Calculations on AuRhSb2Ta12 [Pmm2] (biaxial ε_∥ = +1.6%, (001) plane) with r2SCAN yield a N(E) within ~0.4 eV of E_F of 0.778 states/eV per atom, an elastic strain energy of 12.35 meV atom⁻¹ and a half-trace of the in-plane stress tensor (compression negative) of 6.672 GPa.
With r2SCAN-L, we obtain for O6SrW2 [C2/m] a 50th-percentile optical transition energy of 5.836 eV.
With PBEsol+DMFT, we obtain for AlCaIrTi [P4/nmm] a highest long-lived on-site d-electron moment in the paramagnetic (PM) phase of 0.078 Bohr magnetons, a largest instantaneous d-electron local moment of 1.638 Bohr magnetons and a mass enhancement m*/m of 1.083.
Calculations on ScPt3Ge [P4mm] with PBEsol yield a N(E) within ~0.2 eV of E_F of 0.366 states/eV per atom, a Hill shear modulus of 47.96 GPa, a Young's modulus (Voigt–Reuss–Hill average) of 129.5 GPa, a stiffness matrix element C11 of 213.4 GPa, a stiffness matrix element C12 of 122.4 GPa and a stiffness matrix element C13 of 97.27 GPa.
Calculations on BaSrMg5Hg5 [Pmmm] with PBEsol yield a V/N of 25.3 Å^3/atom.
Calculations on FeGa2 [P4/mmm] with PBEsol (remark: not the ground state; doubtful; without LO-TO splitting) yield an ω_max(Γ) of 318 cm-1.
Calculations on SSeW [Cm] with r2SCAN+D3(BJ) yield a theoretical band-gap energy of 1.12 eV. In experiments on SSeW (P3m1), the optical gap is 1.84 eV (film, 1 layer, photoluminescence band centre).
With HSE06, we obtain for I6In2RbY [R3] a theoretical min. direct gap of 3.345 eV and a hole effective mass (harmonic mean over directions) of 0.836 m₀.
With AM05, we obtain for zinc metasilicate (ZnSiO3) [Ibam] a n_∞ (orientational average) of 1.631. Measurements on ZnSiO3 (amorphous) find a refractive index of 1.65 (at 589 nm).
Calculations on CdF6Pt [P-31c] (lattice parameters set to ZnPtF6 values) with HSE06 (remark: doubtful) yield a hole effective mass (harmonic mean over directions) of 3.534 m₀.
With HSE06, we obtain for GeLiLuNi [F-43m] an electron effective mass m* of 0.41 m₀.
Calculations on Pb3GeSe4 [Pm] (Pm order) with HSE06 yield a theoretical band-gap energy of 0.62 eV.
Calculations on AlEu2Zn7 [P-4m2] (uniaxial strain ε = +2% along [110]) with PBEsol+SOC yield a theoretical band-gap energy of 0.00 eV.
With HSE06, we obtain for Rb5LiSbAs [R3m] (on the lattice of K5LiSbAs) an electron effective mass m* of 0.18 m₀.
With r2SCAN, we obtain for Co2FePd [P4/nmm] (remark: without LO-TO splitting) an ω_max(Γ) of 291 cm-1.
With HSE06, we obtain for Sc3AlO [Pm-3m] a theoretical band-gap energy of 0.00 eV.
With PBEsol, we obtain for Al6CoNb4Pt [P-3m1] a theoretical band-gap energy of 0.00 eV.
With GW (G0W0@HSE06), we obtain for ordered AgCNTe0.75S0.25 [Pm] (biaxial ε_∥ = +3%, (001) plane) a theoretical min. direct gap of 3.297 eV and a 50th-percentile optical transition energy of 7.164 eV.
Calculations on Al6SSe3Te2 [P3m1] (biaxial ε_∥ = +1%, (0001) plane) with rev-vdW-DF2 yield an electron effective mass m* of 0.40 m₀.
Calculations on ClO4Sb2Y [P4/mmm] with SevenNet-l3i5 (machine-learned potential) yield a stiffness matrix element C44 of 17.58 GPa, a Voigt-Reuss-Hill Poisson ratio ν_VRH of 0.292, a longitudinal wave velocity of the polycrystalline aggregate of 4.706 km/s, a transverse sound velocity v_t of the polycrystalline aggregate of 2.550 km/s and a Debye temperature derived from elastic moduli of 336.2 K.
Calculations on Bi2O5Pb [Cmc21] with r2SCAN yield an electron effective mass m* of 0.58 m₀.
With r2SCAN, we obtain for BaLi2Pd [Cmcm] a V/N of 25.5 Å^3/atom.
With PET-OMat-S (machine-learned potential), we obtain for Cu2MnPt [P4/mmm] a wavenumber of the lowest-lying optical phonon at the Brillouin zone centre (negative if imaginary) of 134.4 cm-1.
Calculations on Mg5S4SnTe2 [P3m1] with CAM-B3LYP yield a theoretical min. direct gap of 4.495 eV.